Calculated properties

Compound; Symmetry; System; Functional; Remark; Result; experimental value
triclinic C₂₄H₁₆F₄I₂N₂; P1̄; ε = +2.4% along [010], all other strain components zero; r2SCAN+D3(BJ); -; hole mass (harmonic mean over directions) 3.140 m_e; -
hexagonal Rh₂B₃; P6₃/mmc; -; DFT (r2SCAN); -; "density 8.117 g/cm³; mean distance to the nearest neighbour 2.073 Å; lattice constant a 3.028 Å; lattice constant c 12.28 Å; mean distance from the Rh site to its 7 nearest neighbours 2.186 Å"; -
rhombohedral Zn₃InFeO₆; R3m; -; EV93; -; "density of states within about 0.4 eV of the Fermi level 0.278 states/eV per atom; spin polarisation near the Fermi level -57.64 %; largest spin moment on one atom 2.531 μB"; -
TiCo7; Fm-3m; -; DFT (PBEsol); -; lowest optical phonon at the zone centre (negative if imaginary) 113.7 cm⁻¹; -
hexagonal CoGe; P6₃/mmc; starting from the wurtzite structure; DFT (r2SCAN); -; "density of states within about 0.2 eV of the Fermi level 0.911 states/eV per atom; mean Fermi velocity 3.338 10⁵ m/s; energy relative to the C2/m structure 481.1 meV/atom"; -
NbPt; Pnma; on the lattice of NbCo; DFT (r2SCAN); -; "density of states within about 0.4 eV of the Fermi level 0.615 states/eV per atom; shear modulus (Hill average) 126.0 GPa; Young's modulus (Hill average) 348.0 GPa; Poisson's ratio (Hill average) 0.381; longitudinal speed of sound in a polycrystal 6.160 km/s; transverse speed of sound in a polycrystal 2.705 km/s"; -
triclinic Cu₂HgSiS₂TeSe; P1; -4.5% (001) biaxial strain, out-of-plane dimension fixed; DFT (r2SCAN); doubtful; hole mass (harmonic mean over directions) 0.308 m_e; -
orthorhombic DyRuNi; Imma; -; DFT (PBEsol); -; volume 16 Å³ per atom; -
orthorhombic ordered Ta₀.₅Nb₀.₅Pd₂; Cmmm; +1% (001) biaxial strain; DFT (PBEsol); -; "density of states within about 0.2 eV of the Fermi level 0.631 states/eV per atom; energy relative to the unstrained cell 4.272 meV/atom; mean in-plane stress, positive in tension 4.249 GPa"; -
orthorhombic Y₂ErZn₆Al₆; Fmmm; -; HISS; -; net moment 0.2 μB per atom; -
cubic Sc₆HfGeN; F4̄3m; -; hybrid DFT (HSE06); -; density of states within about 0.2 eV of the Fermi level 0.742 states/eV per atom; -
cubic ordered ScTe₀.₇₅Se₀.₂₅; Pm3̄m; Imma configuration, 50% heteroatomic pairs; DFT (PBEsol); -; energy of formation -1.2 eV per atom; -
tetragonal MnRu₃Al₂; P4/mmm; -; DFT (LDA); "not the ground state; doubtful"; "magnetocrystalline anisotropy (positive for an easy axis) -0.017 meV/atom; magnetocrystalline anisotropy per volume (positive for an easy axis) -0.211 MJ/m³"; -
tetragonal Bi₂O₂Se; I4/mmm; applied [001]–[100] shear of +1.5%; DFT (PBEsol); -; mean electron mass 0.16 electron masses; unstrained Bi2O2Se (body-centred tetragonal, I4/mmm): electron mass 0.14 m_e (single crystal, in the basal plane, 10 K, ARPES)
orthorhombic Sn₂Hg₆Se₆TeS; Imm2; -; PET-OMat-S (machine-learned potential); -; volume 26 Å³ per atom; -
orthorhombic YScO₃; Pnma; uniaxial strain ∥ [001]: -1%; DFT (r2SCAN); -; volume 12 Å³ per atom; -
tetragonal LiMnBi; P4/nmm; -; PET-OMat-S (machine-learned potential); -; energy of formation 0.1 eV per atom; -
tetragonal LaFeCN; P4/nmm; 15 GPa; DFT (LDA); -; density of states within about 0.2 eV of the Fermi level 0.380 states/eV per atom; -
BaBe2ZnB2O6F2; P-3; at 8 GPa; DFT (r2SCAN); doubtful; hole mass (harmonic mean over directions) 2.203 m_e; -
rhombohedral Sc₃Ag₃VSe₈; R3̄m; -; HISS; -; "density of states within about 0.4 eV of the Fermi level 0.326 states/eV per atom; spin polarisation near the Fermi level 11.77 %; largest spin moment on one atom 1.973 μB"; -
monoclinic Hf₄Ga₂S; C2/m; -; DFT (r2SCAN); doubtful; volume 19 Å³ per atom; -
rhombohedral SnCd₄Se₄Te; R3m; -; rev-vdW-DF2; -; density of states within about 0.2 eV of the Fermi level 0.141 states/eV per atom; -
chalcopyrite AgInS₂; I4̄2d; -; PET-OMat-S (machine-learned potential); -; volume 25 Å³ per atom; volume 24.16 Å³/atom (diffraction)
orthorhombic Cr₅Co₃; Cmmm; -; MACE-MPA-0 (machine-learned potential); -; "shear modulus (Hill average) 75.77 GPa; Young's modulus (Hill average) 200.0 GPa; Poisson's ratio (Hill average) 0.320; longitudinal speed of sound in a polycrystal 5.915 km/s; transverse speed of sound in a polycrystal 3.045 km/s; elastic Debye temperature 455.2 K"; -
tetragonal MgRh₄ZnGa₂; P4/mmm; P4/mmm configuration, 100% heteroatomic pairs; PET-OMat-S (machine-learned potential); -; volume 14 Å³ per atom; -
monoclinic FeAuSb₄; P2/m; +3% (001) biaxial strain, out-of-plane dimension fixed; DFT (r2SCAN); -; "mean distance to the nearest neighbour 2.581 Å; shortest distance from Fe to its first shell of neighbours 2.474 Å; longest distance from Fe to its first shell of neighbours 2.612 Å"; -
monoclinic TaNbN; Cm; +1.5% (001) biaxial strain; DFT (r2SCAN); -; "density of states within about 0.2 eV of the Fermi level 0.344 states/eV per atom; mean in-plane stress, positive in tension 7.034 GPa"; -
tetragonal Cu₈Ga; I4/mmm; -; DFT (r2SCAN); -; energy of formation 0.0 eV per atom; -
BaSiV2O8; P-3m1; -; DFT (PBEsol); -; static permittivity 11; -
monoclinic SbAlO₃; Cm; cell parameters taken from SbGaO₃; DFT (PBEsol); -; mean electron mass 0.43 electron masses; -
trigonal Zn₅HgSe₃Te₃; P3m1; applied [112̄0]–[11̄00] shear of +2.25%; DFT (r2SCAN); -; "energy relative to the unstrained cell 0.861 meV/atom; shear stress 0.497 GPa"; -
hexagonal Ag₅Si; P6̄2m; -; DFT (r2SCAN); -; density of states within about 0.2 eV of the Fermi level 0.340 states/eV per atom; -